{"compound": "RhNiSb", "space_group": "P4/nmm, #129", "method": "PET-OMat-S (machine-learned potential)", "remark": "without LO-TO splitting", "highest phonon wavenumber at q = 0 (without LO–TO splitting) [1/cm]": 248}
{"compound": "HfNi₅", "space_group": "Cmmm, #65", "system": "at the lattice parameters of HfPd₅", "method": "r²SCAN", "remark": "without LO-TO splitting", "highest phonon wavenumber at q = 0 (without LO–TO splitting) [1/cm]": 125}
{"compound": "TaRuIrAl", "space_group": "Pmmm, #47", "method": "GGA-PBEsol", "remark": "without LO-TO splitting", "highest phonon wavenumber at q = 0 (without LO–TO splitting) [1/cm]": 315}
{"compound": "CaZr₂TeO₈", "space_group": "Cmmm, #65", "system": "(001) biaxial strain, ε = -3%", "method": "GGA-PBEsol", "remark": "without LO-TO splitting", "highest phonon wavenumber at q = 0 (without LO–TO splitting) [1/cm]": 827}
{"compound": "InGaO₃", "space_group": "R32, #155", "method": "r²SCAN", "remark": "without LO-TO splitting", "highest phonon wavenumber at q = 0 (without LO–TO splitting) [1/cm]": 647}
{"compound": "Al₅N₂P₃", "space_group": "R3m, #160", "method": "HSE03", "remark": "without LO-TO splitting", "highest phonon wavenumber at q = 0 (without LO–TO splitting) [1/cm]": 757}
{"compound": "FrCsAgScCl₆", "space_group": "F4̄3m, #216", "method": "GGA-PBEsol", "remark": "without LO-TO splitting", "highest phonon wavenumber at q = 0 (without LO–TO splitting) [1/cm]": 293}
{"compound": "AgHg₂InTe₄", "space_group": "I4̄2m, #121", "method": "r²SCAN", "remark": "without LO-TO splitting", "highest phonon wavenumber at q = 0 (without LO–TO splitting) [1/cm]": 161}
{"compound": "Ni₄InSb", "space_group": "C2/m, #12", "method": "HSE", "remark": "without LO-TO splitting", "highest phonon wavenumber at q = 0 (without LO–TO splitting) [1/cm]": 224}
{"compound": "Zr2InAl", "space_group": "Cmmm", "method": "PET-OMAD-S (machine-learned potential)", "remark": "without LO-TO splitting", "highest phonon wavenumber at q = 0 (without LO–TO splitting) [1/cm]": 248}
{"compound": "MgCdHg₂Se₄", "space_group": "Pm, #6", "system": "at the lattice parameters of MgCdHg₂S₄", "method": "PET-MAD-S 1.6 (machine-learned potential)", "remark": "without LO-TO splitting", "highest phonon wavenumber at q = 0 (without LO–TO splitting) [1/cm]": 333}
{"compound": "SrAl2P2", "space_group": "R-3m", "method": "PBEsol+D3(BJ)", "remark": "without LO-TO splitting", "highest phonon wavenumber at q = 0 (without LO–TO splitting) [1/cm]": 448}
{"compound": "BaAlGaTe₄", "space_group": "P4̄2m, #111", "method": "r²SCAN", "remark": "without LO-TO splitting", "highest phonon wavenumber at q = 0 (without LO–TO splitting) [1/cm]": 331}
{"compound": "Zr₂TiS₂Se₄", "space_group": "P3m1, #156", "method": "r2SCAN+D3(BJ)", "remark": "without LO-TO splitting", "highest phonon wavenumber at q = 0 (without LO–TO splitting) [1/cm]": 334}
{"compound": "Ti₃Rh₅", "space_group": "P4/mmm, #123", "method": "GGA-PBEsol", "remark": "without LO-TO splitting", "highest phonon wavenumber at q = 0 (without LO–TO splitting) [1/cm]": 288}
{"compound": "Al₂SiTe", "space_group": "I4̄2d, #122", "method": "GGA-PBEsol", "remark": "without LO-TO splitting", "highest phonon wavenumber at q = 0 (without LO–TO splitting) [1/cm]": 464}
{"compound": "MgHgS₂", "space_group": "R3̄m, #166", "method": "GGA-PBEsol", "remark": "without LO-TO splitting", "highest phonon wavenumber at q = 0 (without LO–TO splitting) [1/cm]": 382}
{"compound": "PdGaAl", "space_group": "F4̄3m, #216", "method": "SevenNet-0 (machine-learned potential)", "remark": "without LO-TO splitting", "highest phonon wavenumber at q = 0 (without LO–TO splitting) [1/cm]": 227}
{"compound": "CuAgZn₂", "space_group": "Fm3̄m, #225", "method": "HSE", "remark": "without LO-TO splitting", "highest phonon wavenumber at q = 0 (without LO–TO splitting) [1/cm]": 169}
{"compound": "VPt₂Ni₂", "space_group": "C2/m, #12", "method": "GGA-PBEsol", "remark": "without LO-TO splitting", "highest phonon wavenumber at q = 0 (without LO–TO splitting) [1/cm]": 245}
{"compound": "BiSbSe₂Te", "space_group": "P2₁/m, #11", "system": "pressurized to 1 GPa", "measured": "BiSbSe2Te (alloy, R-3m) at ambient pressure: highest zone-centre phonon 186.6 cm⁻¹ (5 K, Raman)", "method": "r2SCAN+D3(BJ)", "remark": "without LO-TO splitting", "highest phonon wavenumber at q = 0 (without LO–TO splitting) [1/cm]": 189}
{"compound": "WNi6Sn", "space_group": "P4/mmm", "method": "HISS", "remark": "without LO-TO splitting", "highest phonon wavenumber at q = 0 (without LO–TO splitting) [1/cm]": 278}
{"compound": "PbSiGe2", "space_group": "C2/m", "system": "on the lattice of SnSiGe2", "method": "DFT-LDA", "remark": "without LO-TO splitting", "highest phonon wavenumber at q = 0 (without LO–TO splitting) [1/cm]": 396}
{"compound": "Zr₃S₃Se₂Te", "space_group": "P3m1, #156", "method": "r2SCAN+D3(BJ)", "remark": "without LO-TO splitting", "highest phonon wavenumber at q = 0 (without LO–TO splitting) [1/cm]": 331}